First-principles data

Experimentally, AlP (F-43m) has a density of 2.42 g/cm³ and a = 5.45 Å (zincblende, 298 K). r2SCAN meta-GGA gives zinc-blende AlP a density of 2.349 g/cm³, a mean distance to the nearest neighbour of 2.370 Å, a lattice constant a of 5.472 Å and a mean distance from the P site to its 4 nearest neighbours of 2.370 Å.
HSE06 hybrid DFT gives a two-dimensional crystal of PbCdBr4 a theoretical smallest direct gap of 4.577 eV.
DFT (PBE) gives Cs3BiSbBr9 (P3m1) a lattice constant a of 8.184 Å, a lattice constant c of 10.02 Å, a density of 4.138 g/cm³ and a mean distance to the nearest neighbour of 3.063 Å.
DFT (PBE) gives Sc6InAlN8 (Pmmm) (-0.75% uniaxial strain along [100]) a volume of 11 Å³ per atom.
DFT (PBEsol) gives ordered Hf0.75Zr0.25Mo2 (R3m) a density of states within about 0.4 eV of the Fermi level of 0.593 states/eV per atom.
r2SCAN meta-GGA gives K3Li3Bi2 (P-6m2) a formation energy of -0.4 eV per atom.
MS2 predicts that white tin (Sn) (-1.6% [110] uniaxial strain) has a density of states within about 0.2 eV of the Fermi level of 0.489 states/eV per atom and a mean Fermi velocity of 12.57 10⁵ m/s.
revPBE gives Pb2ZrNbO6 (P4/mmm) (at p = 9 GPa) a volume of 14 Å³ per atom.
DFT (PBE) gives MnFeNi2 (C2/m) (-1% [100] uniaxial strain) (remark: not the ground state) a net magnetic moment of 1.3 μB per atom.
DFT (PBEsol) predicts that NbWMoSi6 (Imm2) has a density of states within about 0.2 eV of the Fermi level of 0.253 states/eV per atom.
DFT (PBE) predicts that PtPd2NiGe4 (Pm) ((001) biaxial strain, ε = -0.5%) has a longest distance from Pd to its first shell of neighbours of 3.001 Å and a strain normal to the (001) plane of 0.581 %.
In the lab, unstrained ZnCr2O4 (Fd-3m) shows a volume of 10.32 Å³/atom (298 K, diffraction). DFT (PBEsol) gives ZnCr2O4 (Fd-3m) ((001) biaxial strain, ε = +2.4%) (remark: not the ground state) a volume of 10 Å³ per atom.
DFT (PBE) gives Au3Cl2Br (Immm) a density of 7.586 g/cm³, a mean distance to the nearest neighbour of 2.641 Å, a lattice constant a of 3.831 Å, a lattice constant b of 7.676 Å, a lattice constant c of 11.04 Å and a mean distance from the Au site to its 6 nearest neighbours of 2.998 Å.
DFT (PBEsol) predicts that PbSnSeTe (R3m) (at p = 1 GPa) has a change in volume of -1.962 %.
PET-OMat-S (machine-learned potential) gives Cs2BaZrS4 (P-3m1) a formation energy of -1.3 eV per atom.
MACE-MPA-0 (machine-learned potential) predicts that zinc-blende HgSe (F-43m) ((001) biaxial strain, ε = +1.5%) has an energy relative to the unstrained cell of 1.407 meV/atom and a mean in-plane stress, positive in tension of 0.483 GPa.
Measurements on GaP (F-43m) find a volume of 20.24 Å³/atom (diffraction). PET-OMat-S (machine-learned potential) predicts that GaP (P-6m2) has a volume of 18 Å³ per atom.
PET-MAD-S 1.6 (machine-learned potential) gives ordered In0.5Ga0.5As (P3m1) ((11-20) biaxial strain, ε = +1.5%) a lowest optical phonon at the zone centre (negative if imaginary) of 55.79 cm⁻¹.
HSE06@PBE gives ordered Ge0.5Si0.5O2 (C222_1) a theoretical band gap of 5.9 eV.
PET-MAD-S 1.6 (machine-learned potential) predicts that MgGeCS (Pmm2) has a shear modulus (Hill average) of 47.01 GPa, a Young's modulus (Hill average) of 120.2 GPa, a Poisson's ratio (Hill average) of 0.279, a longitudinal speed of sound in a polycrystal of 6.628 km/s, a transverse speed of sound in a polycrystal of 3.672 km/s and an elastic Debye temperature of 475.6 K.
r2SCAN meta-GGA predicts that cubic Li3Bi (-0.75% [111] uniaxial strain) has a lowest optical phonon at the zone centre (negative if imaginary) of 155.9 cm⁻¹.
DFT (PBE) gives Cs2Cu2Cl3Br3 (Cm) (remark: doubtful: it includes the strain energy of another functional's geometry) a formation energy of -1.0 eV per atom.
r2SCAN meta-GGA gives Ga4AlAs5 (Imm2) (+0.75% uniaxial strain along [010]) a lattice constant a of 4.010 Å, a lattice constant b of 20.18 Å, a lattice constant c of 5.651 Å, a density of 4.942 g/cm³, a mean distance to the nearest neighbour of 2.455 Å and a shortest distance from Al to its first shell of neighbours of 2.452 Å.
DFT (PBEsol) predicts that ZrNbMo2N4 (P2/m) (+0.75% biaxial strain in the (001) plane) has a longest distance from N to its first shell of neighbours of 2.267 Å and a strain normal to the (001) plane of -0.352 %.
DFT (PBE) gives Y3In2N5 (R-3m) a lowest optical phonon at the zone centre (negative if imaginary) of 65.46 cm⁻¹, a mean electronic relative permittivity of 9.069 and a long-wavelength refractive index (mean over directions) of 3.011.
SevenNet-0 (machine-learned potential) predicts that SnGeSi6 (P-42m) has a volume of 22 Å³ per atom.
rev-vdW-DF2 predicts that Ge2SbAlTe5 (P3m1) (-1% biaxial strain in the (0001) plane) has an energy relative to the unstrained cell of 1.545 meV/atom and a mean in-plane stress, positive in tension of -0.879 GPa.
rVV10 predicts that VMoBr6 (P-31m) has a formation energy of -1.0 eV per atom.
In the lab, Bi2Te3 (R-3m) shows a C33 of 47.68 GPa (single crystal, 300 K) and a C44 of 25 GPa (Brillouin scattering near the c axis). PBE+D3(BJ) predicts that Bi2Te3 (R-3m) has an elastic constant C33 of 48.03 GPa, an elastic constant C44 of 34.46 GPa and a Poisson's ratio (Hill average) of 0.241.
PET-OMat-S (machine-learned potential) gives Mn2SbPb (P-6m2) a lowest optical phonon at the zone centre (negative if imaginary) of 93.99 cm⁻¹.
RPBE predicts that Ge3TiO8 (Cmmm) (remark: doubtful: the gap is so narrow that the bands may be inverted) has a mean electron effective mass of 0.19 electron masses.
PBE+D3(BJ) predicts that LaBiAl2O6 (P4/nbm) has a hole mass (harmonic mean over directions) of 1.003 m_e.